We ran PET-OMAD-S+D3(BJ) (machine-learned potential) on Ca<sub>2</sub>SnO<sub>4</sub> (calcium tin oxide) [I4/mmm] and found that its V/N is 13 Å^3/atom. When Ca2SnO4 (Pbam) is measured, the volume is 13.02 Å³/atom (diffraction).
We ran r2SCAN+rVV10 on V<sub>2</sub>K<sub>2</sub>Br<sub>5</sub>Cl [Amm2] (remark: not the ground state) and found that its V/N is 28 Å^3/atom.
We ran SCAN+rVV10 on the Sr-Ir-Cu compound Sr<sub>2</sub>IrCu [R3m] and found that its V/N is 30 Å^3/atom.
We ran GGA-PBEsol on the Ti-Ga-Sn compound Ti<sub>4</sub>GaSn [C2/m] and found that its V/N is 17 Å^3/atom.
We ran r²SCAN on Pb<sub>7</sub>SnS<sub>8</sub> (lead tin sulfide) [Fm-3m] and found that its V/N is 26 Å^3/atom.
We ran GGA-PBEsol on Zr2AgZn [P4/mmm] and found that its V/N is 18 Å^3/atom.
We ran GGA-PBEsol on Mg<sub>2</sub>TiO<sub>4</sub> (magnesium titanium oxide) [P-3m1] and found that its V/N is 11 Å^3/atom.
We ran HSE on ordered Ti<sub>0.5</sub>Hf<sub>0.5</sub>Zn<sub>2</sub> [F-43m] and found that its V/N is 16 Å^3/atom.
We ran SCAN+rVV10 on chalcopyrite InCuTe<sub>2</sub> and found that its V/N is 29 Å^3/atom. Experimentally, it has a volume of 29.33 Å³/atom (diffraction).
When Sn<sub>2</sub>Ga<sub>2</sub>Zn<sub>2</sub>Sb<sub>5</sub>P [C2] is calculated with HSE, the V/N is 29 Å^3/atom.
When BiSbTe3 [P2/m] is calculated with r2SCAN+D3(BJ), the V/N is 34 Å^3/atom.
When BaSbO3 [P-1] is calculated with GGA-PBEsol, the V/N is 15 Å^3/atom.
We ran PBEsol+D3(BJ) on CsRbLi4Cl6 [C2/m] and found that its V/N is 22 Å^3/atom.
We ran HSE on the Sr-Ca-Pt-Zn compound SrCaPt<sub>3</sub>Zn [R3m] (at a pressure of 5 GPa) and found that its V/N is 18 Å^3/atom.
We ran r2SCAN+D3(BJ) on MgY2F8 [C2/m] and found that its V/N is 13 Å^3/atom.
When K<sub>4</sub>IClBr<sub>2</sub> [I-4] (+1.5% equibiaxial strain in (001)) is calculated with GGA-PBEsol, the V/N is 49 Å^3/atom.
When Ba<sub>3</sub>GeO [Pm-3m] is calculated with GGA-PBEsol, the V/N is 30 Å^3/atom.
We ran OFR2 on Hf<sub>2</sub>ZrN<sub>2</sub> (hafnium zirconium nitride) [R-3m] and found that its V/N is 14 Å^3/atom.
When the La-Y-In-Al compound LaYInAl [Imm2] is calculated with HSE, the V/N is 27 Å^3/atom.
We ran r²SCAN on the Ca-La-Rh compound Ca<sub>2</sub>La<sub>2</sub>Rh [P4/mmm] and found that its V/N is 37 Å^3/atom.
When orthorhombic PtSi [Pnma] (+1% uniaxial deformation along [001]) is calculated with r²SCAN, the V/N is 15 Å^3/atom. As measured, unstrained PtSi (Pnma) has a volume of 14.95 Å³/atom (diffraction).
When MnCr2Se4 [P-1] (-3% biaxial strain in the (001) plane) is calculated with GGA-PBEsol, the V/N is 18 Å^3/atom.
When Ti3Ru2Ir [P4/mmm] is calculated with HSE, the V/N is 14 Å^3/atom.
We ran GGA-PBEsol on LiTlCl2 [Cmcm] (+3% biaxial strain in the (010) plane) and found that its V/N is 25 Å^3/atom.